Simulation summary

magnesium silver antimonide (MgAgSb) (F-43m, cubic) by r2SCAN+rVV10 => shear modulus μ 19 GPa, elastic modulus (E) 51 GPa; vs expt.: MgAgSb (I-4c2): Young's modulus = 55 GPa (polycrystal, nanostructure, indentation)
barium chlorate (Ba(ClO3)2) (Fdd2, orthorhombic) by DFT (r2SCAN) => D_calc 3.30 g/cm3, energy relative to the most stable decomposition products 131 meV per atom, E_coh 3.28 eV atom⁻¹
OH2SeCl2 (P1) by r2SCAN+D4 => V/N 18.0 Å^3/atom
hexagonal BaTiO3 (P63/mmc) by DFT (r2SCAN) => V/N 13.2 Å^3/atom; vs expt.: volume = 13.21 Å³/atom (296 K, diffraction)
Cu2Mg3O4Cl2 (I4/mmm, tetragonal) by DFT (r2SCAN) => ΔEf -1.62 eV atom⁻¹
CuPdTa2S6 (C2/m, monoclinic) by the learned potential PET-MAD, at its own relaxed structure and not DFT's => MLIP-relaxed volume 16.99 Å^3/atom, MLIP formation energy (MLIP-relaxed structures) -0.795 eV atom⁻¹, energy relative to competing phases from a machine-learning potential at its own optimized geometries 114 meV per atom
Ge2SeS (R3m) by DD-RSH-CAM with spin-orbit coupling => calculated bandgap 0.50 eV; vs expt.: Ge2SeS (alloy, Pnma): band gap = 1.28 eV (optical absorption)
LaPdSi3 (I4mm, tetragonal) by DFT (PBE) => ΔEf -0.72 eV atom⁻¹
silver bismuth sulfide (AgBiS2) (P63/mmc, hexagonal) by r2SCAN+D4 => magnetic moment per atom 0.00 μ_B/atom
NaFe2O2N (Cm, monoclinic) by DFT (r2SCAN) => D_calc 3.93 g/cm3, energy relative to the most stable decomposition products 57 meV per atom, E_coh 4.67 eV atom⁻¹
MgS2O7 (C2) by hybrid DFT (HSE06) => energy relative to the most stable decomposition products 32 meV per atom
NaCu2O2 (Pnma) by r2SCAN+rVV10 (remark: the magnetic order is undecided) => maximum local magnetic moment 0.61 μB, Js 0.00 T, energy of the lowest non-ferromagnetic order relative to the ferromagnetic state -1 meV per magnetic atom; vs expt.: ordered moment = 0.56 μB (orthorhombic, powder, for Cu, neutron diffraction)
Nb4H7 (P-43m, cubic) by DFT (r2SCAN) => D_calc 6.83 g/cm3, energy relative to the most stable decomposition products 3 meV per atom, E_coh 4.09 eV atom⁻¹, density of states at the Fermi level 0.29 per eV per atom
tetragonal scheelite BiVO4 (I41/a) by r2SCAN+rVV10 => V/N 12.6 Å^3/atom; vs expt.: BiVO4 (Pbcn): volume = 13.51 Å³/atom (diffraction)
CsUO3Cl (C2/m) by DFT (r2SCAN) => ΔEf -2.92 eV atom⁻¹
Rb3VO4 (P21) by DFT (r2SCAN) => V/N 20.2 Å^3/atom
Mn7O12 (P-1) by r2SCAN+U => maximum local magnetic moment 4.02 μB, Js 0.00 T, energy of the lowest non-ferromagnetic order relative to the ferromagnetic state -9 meV per magnetic atom
Fe2CrBr6 (P21/c, monoclinic) by r2SCAN+U+rVV10 => magnetic moment per atom 0.00 μ_B/atom
RaAlSiH (P3m1, trigonal) by r2SCANh => V/N 22.5 Å^3/atom
KOsO3 (Pm-3m, cubic) by DFT (r2SCAN) => maximum local magnetic moment 0.98 μB, Js 0.00 T
Bi2NpO6Cl (P-3m1, trigonal) by r2SCAN+rVV10 => V/N 23.1 Å^3/atom
Hg2GeSe4 (I-4, tetragonal) by an optimally tuned hybrid with spin-orbit coupling => calculated bandgap 1.31 eV; vs expt.: band gap = 1.17 eV (powder, UV-vis diffuse reflectance)
W4B2P3 (Pmm2) by DFT (PBE) => magnetic moment per atom 0.00 μ_B/atom
chromium oxyhydroxide (CrO2H) (R-3m, rhombohedral) by r2SCAN+U => D_calc 4.15 g/cm3, energy relative to the most stable decomposition products 15 meV per atom; vs expt.: CrO2H (bracewellite, Pnma): density = 4.286 g/cm³ (X-ray density)
MoMn2FeB (Cmcm) by DFT (r2SCAN) => maximum local magnetic moment 3.64 μB, Js 0.00 T, absolute spin polarisation at the Fermi level 0.0 %, energy of the lowest non-ferromagnetic order relative to the ferromagnetic state -207 meV per magnetic atom
KCu2Mo2Cl9 (P-6) by DFT (r2SCAN) => D_calc 3.10 g/cm3, energy relative to the most stable decomposition products 23 meV per atom, E_coh 3.43 eV atom⁻¹
K2Sn(NH2)6 (R-3, rhombohedral) by AFQMC on cohesion (with the RPA's size correction) => E_coh (AFQMC) 3.33 eV atom⁻¹, correlation fraction of the cohesive energy (E_coh^corr/E_coh) 39 %
Si2O3ClF (P1, triclinic) by r2SCAN+rVV10 => magnetic moment per atom 0.00 μ_B/atom
PbTeBr6 (R-3, rhombohedral) by DFT (r2SCAN) => V/N 34.5 Å^3/atom
Cs2PdO2 (Cmcm, orthorhombic) by DFT (PBE) => magnetic moment per atom 0.00 μ_B/atom
Fe8Ge3O16 (P1) by r2SCAN+U => magnetic moment per atom 0.00 μ_B/atom
ordered NbI2.5Br1.5 (P1, triclinic), gap: HSE06, wavelength: 589, thickness: 500 by r2SCAN+D4 with independent particles and HSE06's gap, where absorption reaches 1 per μm => photon energy at which the absorption coefficient reaches 1 μm⁻¹ 1.53 eV